Simulation summary

DFT-r2SCAN run on Hf4O in Cmce, (021) surface finished: surface energy γ = 2.15 J/m²
DFT-r2SCAN run on MoY3O6 (11-20) surface in R-3 finished: surface energy γ = 1.44 J/m²
DFT-r2SCAN run on A-site-ordered perovskite V4Cu3YO12 finished: magnetic moment per atom = 0.10 μB per atom
DFT-r2SCAN run on Mn2ScB2 (103) surface in I4/mmm finished: surface energy γ = 2.28 J/m²
r²SCANh run on Bi3GaTa12O36 in Cm finished: calculated bandgap = 4.38 eV
DFT-r2SCAN run on Y6Al3O in Cmc21 finished: E_form = -0.86 eV/atom
DFT-r2SCAN run on CaBa3O4 in Amm2 finished: cell volume per atom = 20.1 Å^3/atom
DFT-r2SCAN run on AlGaZnO4 in Imma, neutral oxygen-site vacancy (V_O), oxygen-rich environment finished: formation enthalpy = 5.52 eV
DFT-HSE06 run on Sn16Zn7Cd8PdSb32 in P-4 finished: calculated bandgap = 0.00 eV
DFT-r2SCAN run on Nb3GaO9 in Pmc21 finished: cell volume per atom = 12.1 Å^3/atom
DFT-HSE06 run on ScCuS2 in P3m1 finished: calculated lowest direct bandgap = 2.76 eV, crystal density = 3.89 g cm⁻³, energy relative to competing phases = -27 meV/atom; vs observed: smallest direct gap 2.3 eV (optical absorption)
DFT-r2SCAN run on InAu in Pnma finished: cell volume per atom = 21.3 Å^3/atom